Calculated properties

compound, symmetry, system, method, remark, result, expt.
AlSn, #187, uniaxially strained by -4.5% along [0001], r2SCAN meta-GGA, -, mean density of states in a window of roughly ±0.2 eV centred on E_F 0.352 states/eV per atom; stress along the uniaxial loading direction (positive for tension) -7.374 GPa, -
ordered Ta0.5Nb0.5O2, #65, -, DFT (PBE), -, computed energy gap 0.00 eV, -
Nb2VN3, #164, at p = 6 GPa, DFT (PBEsol), -, volume 9.7 Å^3/atom, -
ThDy, #221, -, LDA+SOC, not the ground state, computed energy gap 0.00 eV, -
ordered InSe0.5S0.5, #156, -, r2SCAN+D3(BJ), -, a-axis lattice constant 3.945 Å; c-axis lattice parameter 33.28 Å; theoretical density 5.044 g/cm³; average nearest-neighbour interatomic distance 2.583 Å, -
ordered Ga0.5Al0.5N, #156, "P3m1 ordering, 12% unlike pairs", DFT (PBEsol), -, theoretical density 4.745 g/cm³; average nearest-neighbour interatomic distance 1.912 Å; a-axis lattice constant 3.147 Å; c-axis lattice parameter 20.35 Å, -
Co2Sn, P63/mmc, at 10 GPa, DFT (PBEsol), -, computed energy gap 0.00 eV, -
In3Ga3S2Se4, -, nanosheet, PBE+D4, doubtful: it includes the strain energy of another functional's geometry, E_f -0.47 eV/atom, -
TaSiC2, #115, -, DFT (PBE), -, E_f 0.19 eV/atom, -
PbFeO3, #221, -, DFT (PBE), -, mean density of states in a window of roughly ±0.2 eV centred on E_F 0.291 states/eV per atom; spin polarization near the Fermi level -10.76 %; maximum site-projected spin moment 2.745 μ_B, "PbFeO3 (charge-ordered orthorhombic perovskite superstructure, Cmcm): ordered moment = 3.8 μB (for Fe, 2 K, neutron powder diffraction)"
ordered Ge0.75Si0.25, #12, biaxially strained by -0.8% in the (100) plane, PET-OMAD-S (machine-learned potential), -, volume 21.7 Å^3/atom, -
SnPt2S6, #164, -, rev-vdW-DF2, -, volume 19.8 Å^3/atom, -
MgGa2GeN4, #82, biaxially strained by +1.5% in the (001) plane, DFT (PBEsol), without LO-TO splitting, highest-frequency Γ mode without LO–TO splitting 681 cm⁻¹, -
Li5ClBr4, I4/mmm, -, HSE06 hybrid DFT, -, "computed direct gap E_g,dir 6.319 eV", -
La3Tl, #221, -, PET-MAD-S 1.6 (machine-learned potential), -, volume 32.7 Å^3/atom, volume = 32.39 Å³/atom (diffraction)
ZrTi2GeO8, #3, "uniaxial [010] strain of +3%, laterally clamped", DFT (PBEsol), -, electron effective mass m* 1.08 m₀, -
ZnMn3O7, R-3, +1% biaxial strain in the (0001) plane, DFT (PBEsol), -, a-axis lattice constant 7.582 Å; c-axis lattice parameter 14.17 Å; theoretical density 4.834 g/cm³; average nearest-neighbour interatomic distance 1.881 Å; shortest O–neighbor distance in the first coordination shell 1.851 Å; largest O–ligand distance in the first coordination shell 1.970 Å, "unstrained ZnMn3O7 (R-3): a = 7.55, c = 14.22 Å (X-ray diffraction)"
InGa2N3, #146, biaxially strained by +1.2% in the (0001) plane, SevenNet-0 (machine-learned potential), -, E_strain 3.556 meV per atom; ⟨σ_∥⟩ (tension positive) 3.522 GPa, -
GdCo3B2, P6/mmm, -3% uniaxial strain along [0001], DFT (PBEsol), -, mean density of states in a window of roughly ±0.2 eV centred on E_F 0.565 states/eV per atom; spin polarization near the Fermi level -0.93 %; maximum site-projected spin moment 6.777 μ_B; stress along the uniaxial loading direction (positive for tension) -6.808 GPa, -
In2AlN3, #119, keeping the Ga2AlN3 lattice, WC, -, computed energy gap 1.12 eV, -
VSiCSn, -, sheet, RPBE, not the ground state, mean density of states in a window of roughly ±0.2 eV centred on E_F 0.805 states/eV per atom; spin polarization near the Fermi level 41.36 %; maximum site-projected spin moment 3.622 μ_B, -
CrNi3, #166, biaxially strained by -3.6% in the (0001) plane, DFT (PBEsol), -, mean density of states in a window of roughly ±0.2 eV centred on E_F 1.414 states/eV per atom; average v_F 2.649 10⁵ m/s; spin polarization near the Fermi level -28.10 %; maximum site-projected spin moment 0.355 μ_B, -
Zr2Sn2SSe7, #8, biaxially strained by -4.5% in the (100) plane, DFT-LDA, -, mean density of states in a window of roughly ±0.4 eV centred on E_F 0.228 states/eV per atom, -
ordered Ta0.25Nb0.75N, #25, -, WC, -, E_f -1.52 eV/atom, -
CsMgCl3, #194, -, DFT (PBEsol), -, theoretical density 3.176 g/cm³; average nearest-neighbour interatomic distance 2.713 Å; a-axis lattice constant 7.195 Å; c-axis lattice parameter 6.147 Å; average Mg-site bond length (6 nearest neighbors) 2.492 Å, "density = 3.07 g/cm³ (hexagonal, CsNiCl3 type, single crystal, directly measured density), a = 7.269, c = 6.187 Å"
rock-salt TiN, #225, -, DFT (PBEsol), -, B_0 301 GPa, bulk modulus = 325 GPa (cubic)
Te, #152, -, r2SCAN meta-GGA, -, elastic constant C33 60.39 GPa; elastic constant C44 23.91 GPa; Hill-averaged Poisson ratio 0.219; polycrystalline longitudinal sound velocity 2.320 km/s; aggregate shear-wave velocity V_S 1.392 km/s; elastic-constant Debye temperature T_D 138.7 K, "C33 = 71.7 GPa (trigonal, single crystal, 298 K), C44 = 31.4 GPa (trigonal, single crystal), Poisson's ratio = 0.33 (hexagonal), longitudinal speed of sound = 2610 m/s, or 2.61 km/s (hexagonal, 293 K), transverse speed of sound = 1.41 km/s (polycrystal, 98% dense, ultrasonic pulse-echo), Debye temperature = 152 K (calorimetric, limit T to 0 K)"
LuIn3O6, #8, -, HSE06@PBE, -, "computed direct gap E_g,dir 3.134 eV", -
Si6GeC5, #157, "uniaxial [11-20] strain of +3%, laterally clamped", PET-MAD-S 1.6+D3(BJ) (machine-learned potential), -, E_strain 12.68 meV per atom; stress along the uniaxial loading direction (positive for tension) 11.31 GPa, -
Sn2SeTe3, P3m1, -, DFT-LDA, doubtful: it includes the strain energy of another functional's geometry, E_f -0.08 eV/atom, -
W3CoB3, #63, -, DFT (PBE), -, E_f -0.45 eV/atom, -
HfFeNO, #160, -, rSCAN, -, mean density of states in a window of roughly ±0.2 eV centred on E_F 0.448 states/eV per atom; average v_F 1.704 10⁵ m/s; spin polarization near the Fermi level -100 %; maximum site-projected spin moment 3.034 μ_B, -